DFT results

crystal  space group  case  method  remark  result  experimental value
Hf2TiSiO8  No. 119  In_Si, site fraction 1/4  r2SCAN meta-GGA  -  cell parameter a 6.688 angstrom; lattice constant c 6.325 angstrom; mean distance between the dopant and its 4 nearest neighbours 2.001 angstrom; atomic volume change ΔΩ/Ω0 2.842 %  -
Fe5Co6Ga  No. 71  -  GGA-PBEsol  -  cell parameter a 3.971 angstrom; b lattice parameter 5.620 angstrom; lattice constant c 11.92 angstrom; theoretical density 8.771 g/cm3; average nearest-neighbour interatomic distance 2.414 angstrom; minimum interatomic distance 2.405 angstrom  -
In4Al3As4Sb3  Imm2  -  r2SCAN meta-GGA  -  cell parameter a 4.325 angstrom; b lattice parameter 4.340 angstrom; lattice constant c 42.87 angstrom  -
Li3CeBi2  No. 12  -  GGA-PBEsol  -  cell parameter a 8.052 angstrom; b lattice parameter 4.650 angstrom; lattice constant c 7.370 angstrom; theoretical density 6.967 g/cm3; average nearest-neighbour interatomic distance 2.883 angstrom; mean nearest-neighbour (NN) distance of cerium for a coordination number of 14 3.522 angstrom  -
Au3Cu  No. 59  Ni_Au (site 2 of 2), site fraction 1/24  r2SCAN meta-GGA  -  cell parameter a 4.648 angstrom; b lattice parameter 5.574 angstrom; lattice constant c 4.928 angstrom; mean distance between the dopant and its 12 nearest neighbours 2.760 angstrom; atomic volume change ΔΩ/Ω0 -1.331 %  -
Ba₂AlBiO₆  Fm3̄m  substitutional iridium impurity at the bismuth site, sublattice concentration 1/4  r2SCAN meta-GGA  -  cell parameter a 8.103 angstrom; mean distance between the dopant and its 6 nearest neighbours 1.989 angstrom; atomic volume change ΔΩ/Ω0 -1.048 %  -
NaCl-type MgSe  -  Mn_Mg, site fraction 1/27  HSE06 hybrid DFT  -  cell parameter a 5.466 angstrom; mean distance between the dopant and its 6 nearest neighbours 2.733 angstrom; atomic volume change ΔΩ/Ω0 0.013 %  -
MgGeP2  I-42d  Ta substituting for Mg, 10% Ta  r2SCAN meta-GGA  -  cell parameter a 5.732 angstrom; lattice constant c 10.75 angstrom; mean distance between the dopant and its 4 nearest neighbours 2.414 angstrom; atomic volume change ΔΩ/Ω0 0.067 %  -
Hg2Zn5Se7  No. 44  Cu_Hg, site fraction 1/4  r2SCAN meta-GGA  -  cell parameter a 4.036 angstrom; b lattice parameter 28.56 angstrom; lattice constant c 5.784 angstrom; mean distance between the dopant and its 4 nearest neighbours 2.419 angstrom; atomic volume change ΔΩ/Ω0 -2.630 %  -
Sc3Ti5N8  No. 166  -  r2SCAN meta-GGA  -  cell parameter a 6.103 angstrom; lattice constant c 15.01 angstrom  -
InGa3P4  No. 38  -  r2SCAN meta-GGA  -  cell parameter a 3.931 angstrom; b lattice parameter 7.881 angstrom; lattice constant c 11.15 angstrom  -
Mo2RuNi  No. 139  -  r2SCAN meta-GGA  -  cell parameter a 3.802 angstrom; lattice constant c 7.599 angstrom; theoretical density 10.63 g/cm3; average nearest-neighbour interatomic distance 2.688 angstrom; minimum interatomic distance 2.688 angstrom  -
Ga2Al3O8  C2/m  S substituting for O (site 1 of 3), 1 in 16  r2SCAN meta-GGA  -  cell parameter a 10.17 angstrom; b lattice parameter 5.801 angstrom; lattice constant c 4.874 angstrom; mean distance between the dopant and its 4 nearest neighbours 2.335 angstrom; atomic volume change ΔΩ/Ω0 6.058 %  -
UReB3  No. 194  -  r2SCAN meta-GGA  -  cell parameter a 5.062 angstrom; lattice constant c 5.096 angstrom  a = 5.083, c = 5.095 Å (diffraction)
In2Si2O7  Fd-3m  Au substituting for Si, 1 in 8  r2SCAN meta-GGA  -  cell parameter a 9.559 angstrom; mean distance between the dopant and its 6 nearest neighbours 2.071 angstrom; atomic volume change ΔΩ/Ω0 3.638 %  -
Mg5ZnGa6  No. 71  Al_Mg (site 1 of 3), site fraction 1/15  r2SCAN meta-GGA  -  cell parameter a 4.202 angstrom; b lattice parameter 8.077 angstrom; lattice constant c 12.63 angstrom; mean distance between the dopant and its 12 nearest neighbours 2.901 angstrom; atomic volume change ΔΩ/Ω0 -0.669 %  -
TaPt2Se6  No. 164  vanadium on the Ta site, site fraction 1/4  r²SCAN+D3(BJ)  -  cell parameter a 3.660 angstrom; lattice constant c 17.02 angstrom; mean distance between the dopant and its 6 nearest neighbours 2.611 angstrom; atomic volume change ΔΩ/Ω0 -0.510 %  -
Sr2Mg3Ag2  C2/m  -  r2SCAN meta-GGA  -  cell parameter a 11.48 angstrom; b lattice parameter 4.601 angstrom; lattice constant c 8.098 angstrom  -
TaW2Mo2  No. 166  -  r2SCAN meta-GGA  -  cell parameter a 4.511 angstrom; lattice constant c 13.75 angstrom; theoretical density 15.22 g/cm3; average nearest-neighbour interatomic distance 2.738 angstrom; minimum interatomic distance 2.721 angstrom  -
Ti3V2CrC6  No. 12  Hf_Ti (site 1 of 2), site fraction 1/6  GGA-PBEsol  doubtful  cell parameter a 15.45 angstrom; b lattice parameter 2.982 angstrom; lattice constant c 5.178 angstrom; mean distance between the dopant and its 6 nearest neighbours 2.194 angstrom; atomic volume change ΔΩ/Ω0 2.351 %  -
NaFeAlH6  No. 149  -  r2SCAN meta-GGA  -  cell parameter a 4.269 angstrom; lattice constant c 5.068 angstrom  -
Ti2GaN  P63/mmc  C substituting for N, 25% C  r2SCAN meta-GGA  -  cell parameter a 3.018 angstrom; lattice constant c 13.26 angstrom; mean distance between the dopant and its 6 nearest neighbours 2.091 angstrom; atomic volume change ΔΩ/Ω0 1.460 %  -
Fe5Al8  I-43m  Co substituting for Al (11-fold site), 1 in 16  r2SCAN meta-GGA  -  cell parameter a 8.769 angstrom; mean distance between the dopant and its 11 nearest neighbours 2.581 angstrom; atomic volume change ΔΩ/Ω0 -0.234 %  -
MgSn4Se5  C2/m  -  r2SCAN meta-GGA  -  cell parameter a 7.245 angstrom; b lattice parameter 4.186 angstrom; lattice constant c 17.37 angstrom  -